{"compound": "V3Zn2", "space_group": "I4/mmm", "system": "+1.5% uniaxial strain along [110]", "method": "PBEsol+DMFT", "theoretical Eg [eV]": 0.0}
{"compound": "monoclinic AuAg2Te2 (gold silver telluride)", "space_group": "C2/m, #12", "system": "+1.2% biaxial strain in the (010) plane", "method": "DFT (PBEsol)", "theoretical Eg [eV]": 0.0}
{"compound": "monoclinic Cr-W-Co compound CrWCo10", "space_group": "Cm, #8", "method": "mBEEF", "remark": "doubtful", "theoretical Eg [eV]": 0.0}
{"compound": "monoclinic C2H6Zn", "space_group": "P2_1/c, #14", "method": "rVV10", "theoretical Eg [eV]": 4.0}
{"compound": "trigonal SnPt2SSe5", "space_group": "P3m1, #156", "method": "HSE06+D3", "remark": "doubtful", "theoretical Eg [eV]": 0.6}
{"compound": "C6H2B2Cl2Se4", "space_group": "P-1", "system": "at 2 GPa", "method": "r2SCAN+D3(BJ)", "theoretical Eg [eV]": 3.0}
{"compound": "monoclinic Pb2BeSnTe4 (lead beryllium tin telluride)", "space_group": "P2/m, #10", "method": "DFT (PBEsol)", "theoretical Eg [eV]": 0.0}
{"compound": "LaNa2BiS4", "space_group": "P2/m", "method": "hybrid DFT (HSE06)", "theoretical Eg [eV]": 2.6}
{"compound": "monoclinic Ag2SbAlTe4", "space_group": "C2, #5", "method": "hybrid DFT (HSE06)", "theoretical Eg [eV]": 1.2}
{"compound": "WRu2Co", "space_group": "R-3m", "method": "DFT (PBEsol)", "theoretical Eg [eV]": 0.0}
{"compound": "monoclinic InSb3S2Se2Te2", "space_group": "Cm, #8", "system": "on the lattice of BiSb3S2Se2Te2", "method": "rev-vdW-DF2", "theoretical Eg [eV]": 0.0}
{"compound": "trigonal Mg2SiS4", "space_group": "P-3m1, #164", "method": "DD-RSH-CAM", "theoretical Eg [eV]": 3.9}
{"compound": "anatase-type tin(IV) oxide", "method": "revPBE0", "theoretical Eg [eV]": 4.2, "measured": "SnO2 (P42/mnm): band gap 3.6 eV (bulk)"}
{"compound": "monoclinic C6H9GaF3NO", "space_group": "P2_1/c, #14", "method": "HSE06+D3(BJ)", "theoretical Eg [eV]": 4.8}
{"compound": "triclinic Cs4In4As3P", "space_group": "P1, #1", "method": "hybrid DFT (HSE06)", "theoretical Eg [eV]": 0.9}
{"compound": "trigonal B4P3As", "space_group": "P3m1, #156", "system": "+2.4% shear strain between [11-20] and [1-100]", "method": "evGW0@r2SCAN", "theoretical Eg [eV]": 1.4}
{"compound": "orthorhombic titanium(II) chloride", "space_group": "Fmm2, #42", "method": "r2SCANh+SOC", "theoretical Eg [eV]": 1.3}
{"compound": "tetragonal Ra-Cr-Bi compound RaCr2Bi2", "space_group": "I4/mmm, #139", "system": "+1% biaxial strain in the (110) plane", "method": "hybrid DFT (HSE06)", "theoretical Eg [eV]": 0.0}
{"compound": "MoPt3Se5Te3", "space_group": "P3m1", "method": "HSEsol", "theoretical Eg [eV]": 0.0}
{"compound": "Hf2Ni2AlAs", "space_group": "I-42d", "system": "+2% uniaxial strain along [001], other dimensions held", "method": "DD-r2SCANH", "theoretical Eg [eV]": 0.8}
{"compound": "CaAuLi3", "space_group": "I4mm", "method": "HSE12+SOC", "theoretical Eg [eV]": 0.0}
{"compound": "FeAl", "space_group": "Pm-3m", "system": "-1% uniaxial strain along [110]", "method": "PBEsol+DMFT", "theoretical Eg [eV]": 0.0, "measured": "unstrained FeAl (Pm-3m): band gap 0 eV (metallic, no gap)"}
{"compound": "NbMoSe4", "space_group": "Pmmn", "method": "rVV10", "theoretical Eg [eV]": 0.0}
{"compound": "orthorhombic Zr3AlN (zirconium aluminum nitride)", "space_group": "Cmcm, #63", "system": "+3% uniaxial strain along [001]", "method": "DFT (r2SCAN)", "theoretical Eg [eV]": 0.0}